First-principles data

| Formula | Space group | System | Method | Result | experimental value |
|---|---|---|---|---|---|
| Zn₂VO₄ | Imma | indium dopant on a zinc site (6-fold site), 1 in 8 | HSE06 hybrid DFT | calculated gap between filled and empty levels 0.000 eV; net spin moment of the cell 5 μB; largest spin moment on one atom 1.058 μB | - |
| ordered In₀.₆Ga₀.₄Sb | Cm | neutral gallium interstitial, 30-atom cell | SOGGA | calculated gap between filled and empty levels 0.000 eV | - |
| SrGe2 | R-3m | neutral Ge vacancy (site 1 of 2), 24-atom cell | DFT (PBEsol) | calculated gap between filled and empty levels 0.000 eV | - |
| cooperite (platinum(II) sulfide) | - | boron dopant on a platinum site, 1 in 16 | r2SCAN meta-GGA | calculated gap between filled and empty levels 0.000 eV | - |
| Ge₅S₂SeTe₂ | P1 | neutral germanium on the selenium site, 50-atom cell | HSE06 hybrid DFT | calculated gap between filled and empty levels 0.000 eV | - |
| yttrium indium oxide (YInO₃) | P6₃cm | titanium dopant on an indium site, 1 in 6 | HSE06 hybrid DFT | calculated gap between filled and empty levels 0.000 eV | - |
| chalcopyrite copper gallium sulfide | - | germanium dopant on a gallium site, 1 in 8 | DFT (PBEsol) | calculated gap between filled and empty levels 0.000 eV | - |
| wolframite-type scandium tantalate | - | palladium dopant on a scandium site, 1 in 4 | DD-r2SCANH | calculated gap between filled and empty levels 1.950 eV; net spin moment of the cell 1 μB; largest spin moment on one atom 0.684 μB | - |
| CdSnSe₂ | P1̄ | neutral tin-site vacancy (site 1 of 2), 24-atom cell | HSE06 hybrid DFT | calculated gap between filled and empty levels 0.185 eV | - |
| zirconium tetrafluoride (ZrF₄) | I4₁/amd | antimony dopant on a zirconium site, 1 in 8 | r2SCAN meta-GGA | calculated gap between filled and empty levels 0.677 eV | - |
| corundum-type gallium(III) oxide | - | rhenium dopant on a gallium site, 1 in 16 | HSE06 hybrid DFT | calculated gap between filled and empty levels 0.364 eV; net spin moment of the cell 2.001 μB | - |
| YCu4In | F-43m | Ge substituting for In, 1 in 8 | HSE06 hybrid DFT | calculated gap between filled and empty levels 0.000 eV | - |
| ZnN₆ | P1 | carbon dopant on a nitrogen site (site 5 of 8), 1 in 24 | HISS | calculated gap between filled and empty levels 3.058 eV; net spin moment of the cell 1 μB; largest spin moment on one atom 0.325 μB | - |
| mercury selenide (HgSe) | Pnma | - | DFT-LDA | calculated gap between filled and empty levels 0.106 eV | - |
| Ag₂BiO₃ | Pnn2 | gold dopant on a silver site (3-fold site), 1 in 8 | GW (G₀W₀@PBE) | calculated gap between filled and empty levels 1.183 eV | - |
| YVO₃ | Pnma | - | HISS | calculated gap between filled and empty levels 3.792 eV; largest spin moment on one atom 1.646 μB | ordered moment 1.72 μB (low-temperature perovskite phase (below 75 K), single crystal, for V, neutron diffraction magnetic refinement) |
| SnGe₆S₃Te₄ | Cm | nitrogen dopant on a sulfur site (next to 3 Ge), 1 in 6 | DFT (PBEsol) | calculated gap between filled and empty levels 0.000 eV | - |
| hexagonal tungsten disilicide | P6₂22 | molybdenum dopant on a silicon site, 1 in 18 | HSE06 hybrid DFT | calculated gap between filled and empty levels 0.000 eV | - |
| Hf₂S₂SeTe | Pm | - | r2SCAN+rVV10 | calculated gap between filled and empty levels 0.000 eV | - |
| Ta₂VO₆ | P3̄1m | neutral hydrogen interstitial defect, 27-atom cell | BLYP | calculated gap between filled and empty levels 0.157 eV | - |
| In₃Al₃As₄Sb₂ | P2 | magnesium dopant on an indium site (next to 2 As and 2 Sb), 1 in 6 | rVV10 | calculated gap between filled and empty levels 0.000 eV | - |
| MgZnSiO₄ | Pmc2₁ | copper dopant on a magnesium site, 1 in 4 | HSE06 hybrid DFT | calculated gap between filled and empty levels 3.606 eV; net spin moment of the cell 1 μB; largest spin moment on one atom 0.750 μB | - |
| SbSeCl | R3̄m | tin dopant on an antimony site, 1 in 8 | HSE06+D3(BJ) | calculated gap between filled and empty levels 0.000 eV | - |
| In₄PAsSb₂ | P4̄m2 | lead dopant on an indium site (next to 2 P and 2 Sb), 1 in 16 | DFT (PBEsol) | calculated gap between filled and empty levels 0.000 eV | - |